[DFT (PBE)] Na2Mn2AsSb (P4mm) (remark: not the ground state): average DOS within approximately ±0.4 eV of the Fermi level = 0.620 states/eV per atom, DOS spin polarization near EF = -14.20 %, largest local magnetic moment (spin contribution) = 2.113 Bohr magnetons
[DFT (LDA)] ordered Hg0.5Zn0.5Se0.5Te0.5 (R3m, no. 160) (remark: doubtful): average DOS within approximately ±0.4 eV of the Fermi level = 0.055 states/eV per atom
[vdW-DF] In2Al3As5 (C2): formation energy = -0.48 eV atom⁻¹
[DFT (LDA)] Al6As4PSb (C222, no. 21): calculated max. energy gap near EF = 1.085 eV, calculated energy gap between occupied and unoccupied states = 1.085 eV
[rev-vdW-DF2] MgCuAs (P4/nmm), (001) surface, 18.7 Å film: average DOS within approximately ±0.2 eV of the Fermi level = 0.081 states/eV per atom
[HSE06@PBE] MgZnO2 (I41/amd): calculated VBM–CBM gap = 3.49 eV [experiment: Mg0.5Zn0.5O (alloy): band gap 4.5 eV (film)]
[DFT (PBEsol)] ordered In0.5Al0.5As0.5Sb0.5(11-20) surface (R3m, no. 160), t_film = 5.8 Å (remark: doubtful: the cell's symmetry or starting geometry may have kept it from a lower structure): vacuum work function = 4.29 eV
[DFT (LDA)] PtNiSi2 (Pmc21), (110) surface, 9.0 Å film: average DOS within approximately ±0.2 eV of the Fermi level = 0.383 states/eV per atom
[DFT (PBEsol)] roquesite (CuInS2), (110) surface plane, t_film = 5.8 Å: IP = 5.21 eV [experiment: CuInS2 (I-42d): ionisation energy 5.05 eV]
[DFT (PBE)] S3SeTe2Zn6 (Pmm2, no. 25), neutral interstitial Li (Li_i), 24 atoms per supercell, pure elements as reference (remark: doubtful: it includes the strain energy of another functional's geometry): formation enthalpy = 0.73 eV
[PET-OMat-S (machine-learned potential)] As3SeZr2 (P4mm, no. 99), neutral As vacancy (VAs) (8-fold site), 24 atoms per supercell, pure elements as reference: formation enthalpy = 0.42 eV
[TASK] GeSSe (Cc), Ga substituting for Ge, 25% Ga: total spin magnetic moment of the cell = 1 Bohr magnetons, largest local magnetic moment (spin contribution) = 0.228 Bohr magnetons
[DFT (PBEsol)] AuBr, Te atom occupying a Br lattice site (TeBr) in a sheet, dopant: Te, 12.5%: separation of the outermost nuclei along the surface normal = 4.168 Å, average nearest-neighbor distance at the 2-coordinate dopant site = 2.540 Å, areal strain based on area per atom = 1.748 %
[DFT (PBE)] Ge3SiO8 (Cmmm), N substituting for O (site 3 of 3), 1 in 16: total spin magnetic moment of the cell = 0.999 Bohr magnetons, largest local magnetic moment (spin contribution) = 0.560 Bohr magnetons
[DFT (r2SCAN)] hcp Al (P63/mmc), neutral Al interstitial, 72-atom cell, from the pure elements (remark: doubtful: it includes the strain energy of another functional's geometry): formation enthalpy = 2.66 eV
[PBE+D3(BJ)] ordered WS1.5Se0.5 (P3m1, no. 156), vanadium atom occupying a W lattice site (next to 6 S), +1% (0001) epitaxial strain, dopant fraction 1/8: substitution energy E_sub = -0.23 eV
[DFT (LDA)] 1T-PtTe2(11-20) surface, t_film = 10.1 Å: vacuum work function = 5.03 eV [experiment: PtTe2 (1T, P-3m1): work function 4.65 eV (single crystal, (001) face, ultraviolet photoelectron spectroscopy)]
[mBJ] Ca3F8Pb (Cmmm, no. 65): calculated max. energy gap near EF = 6.651 eV, calculated energy gap between occupied and unoccupied states = 6.651 eV
[DFT (PBEsol)] Ga2Al2P3As (Pm), Pb substituting for Ga (next to 2 As and 2 P), under +3.6% of biaxial strain in the (100) plane ({0001} on the underlying hexagonal axes), 12.5% Pb: lattice parameter a = 6.713 Å, b = 4.038 Å, lattice constant c = 6.986 Å, average nearest-neighbor distance at the 4-coordinate dopant site = 2.707 Å, relative change in volume per atom = 0.806 %
[DFT (r2SCAN)] H2NiO2 (P-3m1, no. 164), 2D form, N = 3 layers: CBM depth below vacuum = 0.79 eV
[DFT (PBE)] Al3CuIrNi (P4mm, no. 99), neutral Al antisite on the Ir site (AlIr), supercell of 24 atoms: average DOS within approximately ±0.4 eV of the Fermi level = 0.291 states/eV per atom
[rev-vdW-DF2] PtS2Se2Sn (Pm, no. 6), 2D form, N = 2 layers (remark: doubtful): CBM depth below vacuum = 4.51 eV
[DFT (PBE)] orthorhombic antiperovskite AsCa3N: calculated VBM–CBM gap = 0.89 eV
[DFT (PBEsol)] NbMo5 (Cmmm), (010) surface, 6.7 Å film: vacuum work function = 4.81 eV